First-principles data

Measurements on FePO4 (Pnma) find an ordered moment of 4.15 μB (for Fe, at 2 K, by neutron diffraction, on a powder).
Task: estimate the r²SCAN result for FePO4 (P6422) (remark: not the ground state).
Answer: highest spin magnetic moment among all atomic sites 4.106 μ_B and relative energy vs. the P3121 polymorph 20.21 meV per atom

Q: What does r²SCAN give for Li2FeBO4 (Pc)?
A: The highest spin magnetic moment among all atomic sites is 4.020 μ_B.